## zinc-blende indium phosphide (F-43m)
DFT (PBEsol) results
CBM effective mass: 0.05 mₑ
measured: electron mass = 0.08 m_e (zincblende, 298 K)

## wurtzite zinc oxide (P6_3mc)
DFT (PBE) results
CBM effective mass: 0.13 mₑ
measured: electron mass = 0.27 m_e (hexagonal, 300 K)

## Li2AlZn (F-43m), 1 + 1 superlattice
DFT (PBE) results
cell volume per atom: 15 Å³ per atom

## cubic niobium monocarbide, -0.8% biaxial strain in the (111) plane
MEAM (force field) results
cell volume per atom: 12 Å³ per atom
measured: unstrained NbC (Fm-3m): volume = 11.16 Å³/atom (diffraction)

## ZrNi2Si2 (I4/mmm)
LDA (VWN) results
density of states within about 0.2 eV of the Fermi energy: 0.583 states/eV per atom

## NbTa (Pm-3m), on the lattice of NbW
r2SCAN meta-GGA results
λ_e-ph: 1.115
conduction-electron mean free path at 300 K: 3.446 nm
measured: unstrained NbTa (alloy, Im-3m): electron–phonon coupling constant = 0.78 (by McMillan's formula, from measured Tc and Debye temperature)

## Mg2TiSiO6 (R3)
DFT (PBEsol) results
cell volume per atom: 9 Å³ per atom

## cubic perovskite cesium cadmium bromide (Pm-3m)
PBE0@PBE results
computed minimum direct band gap: 2.935 eV
measured: CsCdBr3 (P63/mmc): optical gap = 4.1 eV (experimental value quoted from earlier work)

## 211 MAX phase Ti2AlC, -1% biaxial strain in the (0001) plane
DFT-LDA results
cell volume per atom: 13 Å³ per atom

## GaAlN2 (P4/mmm), +0.75% uniaxial strain along [110]
revPBE+D3(BJ) results
cell volume per atom: 9 Å³ per atom

## Hf3TiN4 (Pm-3m)
r2SCAN meta-GGA results
bulk resistivity at room temperature: 23 micro-ohm cm

## rock-salt PbSe (Fm-3m)
DFT-LDA results
bulk modulus K: 58 GPa
measured: bulk modulus = 50 GPa

## germanium-I, +1.5% biaxial strain in the (001) plane
DFT (PBE) results
strain energy per atom: 3.676 meV per atom
average of the two in-plane principal stresses (tension taken as positive): 1.577 GPa

## zinc-blende CdTe (F-43m), -1.2% biaxial strain in the (001) plane
r2SCAN meta-GGA results
hole eff. mass (directional harmonic avg.): 0.207 mₑ
strain energy per atom: 1.334 meV per atom
average of the two in-plane principal stresses (tension taken as positive): -0.502 GPa
measured: unstrained CdTe (F-43m): hole mass = 0.63 m_e

## rock-salt titanium nitride, +1% biaxial strain in the (110) plane
DFT (PBE) results
cell volume per atom: 10 Å³ per atom
measured: unstrained TiN (Fm-3m): volume = 9.49 Å³/atom (diffraction)

## B2 InRh
r2SCAN meta-GGA results
cell volume per atom: 16 Å³ per atom
measured: volume = 16.32 Å³/atom (diffraction)